hybrid DFT (HSE06) run on CsK3Cl4 (space group Cmmm), +4.5% biaxial strain in the (010) plane (remark: without LO-TO splitting) finished: top optical phonon = 159 cm⁻¹
DFT (r2SCAN) run on RhAsSe (space group P2_13), +0.75% biaxial strain in the (111) plane finished: lattice constant a = 5.988 Å, density = 7.946 g/cm³, mean distance to the nearest neighbour = 2.447 Å, shortest distance from Se to its first shell of neighbours = 2.431 Å, longest distance from Se to its first shell of neighbours = 2.536 Å, strain normal to the (111) plane = -0.561 % [experimental value: unstrained RhAsSe (pyrite type, Pa-3): density 8.16 g/cm³ (298 K, X-ray density)]
DFT (r2SCAN) run on CoSn2I6 (space group C2/m), on the lattice of CoPb2I6 finished: net moment = 0.3 μB per atom
DFT (PBEsol) run on dicobalt nitride (Co2N) (space group Pnnm) (remark: without LO-TO splitting) finished: top optical phonon = 632 cm⁻¹
RS-DDH run on K3LuBr6 (space group C2/m) finished: calculated band gap = 7.1 eV
AM05 run on CaCl2-type germanium dioxide, at 4.5 GPa finished: volume = 9 Å³ per atom [experimental value: GeO2 (P42/mnm) at ambient pressure: volume 9.20 Å³/atom (diffraction)]
hybrid DFT (HSE06) run on Ba3Lu2O7 (space group I4/mmm), +2% biaxial strain in the (110) plane finished: volume = 17 Å³ per atom
DFT (r2SCAN) run on Sc3Bi2Se (space group Immm) finished: volume = 25 Å³ per atom
HSE03 run on V2Co (space group I4/mcm) (remark: without LO-TO splitting) finished: top optical phonon = 361 cm⁻¹
MS-B86bl run on cubic Laves phase GdNi2 finished: net moment = 0.0 μB per atom [experimental value: saturation moment per atom 2.37 μB (cubic Laves, 4.2 K)]
mBJ run on lead diselenide (PbSe2) (space group Pnnm) finished: calculated band gap = 1.0 eV
DFT (r2SCAN) run on Nb2FePtSn2 (space group I-42d), -1.5% biaxial strain in the (100) plane finished: volume = 19 Å³ per atom
OFR2 run on CaAuCu (space group Imm2) finished: energy of formation = -0.5 eV per atom
hybrid DFT (HSE06) run on La3Zn2Si (space group P4/mmm) (remark: doubtful: it includes the strain energy of another functional's geometry) finished: energy of formation = -0.4 eV per atom
TASK run on Ag2NaAsSe4 (space group I-4) finished: calculated band gap = 1.0 eV
r2SCAN+D3(BJ) run on Zn2HgAsI3 (space group Pm) finished: hole mass (harmonic mean over directions) = 0.352 m_e
PET-OMAD-S+D3(BJ) (machine-learned potential) run on 3R-zinc indium sulfide, +1.5% biaxial strain in the (0001) plane finished: energy relative to the unstrained cell = 3.339 meV/atom, mean in-plane stress, positive in tension = 1.607 GPa
DFT (PBEsol) run on bronze-phase titanium dioxide, +1.5% uniaxial strain along [001], other dimensions held finished: energy relative to the unstrained cell = 2.410 meV/atom, uniaxial stress, positive in tension = 4.238 GPa
LDA (VWN) run on ZrTi2Se6 (space group P-3m1) finished: calculated band gap = 0.0 eV
DFT (LDA) run on Ra3SrTe4 (space group Cmmm) finished: volume = 42 Å³ per atom
MS-B86bl run on LaCu2P2 (space group I4/mmm) finished: density of states within about 0.2 eV of the Fermi level = 0.318 states/eV per atom
QSGW run on ilmenite-type ZnTiO3 (space group R-3) finished: calculated band gap = 6.0 eV [experimental value: band gap 3.06 eV]
AM05 run on Mg2YPt2 (space group I4/mmm) finished: energy of formation = -0.8 eV per atom
CAM-B3LYP run on Mg7Se2Te5 (space group R3m), +5.4% shear strain between [11-20] and [0001] (remark: doubtful: the k-mesh, or the interpolation on it, may be too coarse) finished: calculated band gap = 7.7 eV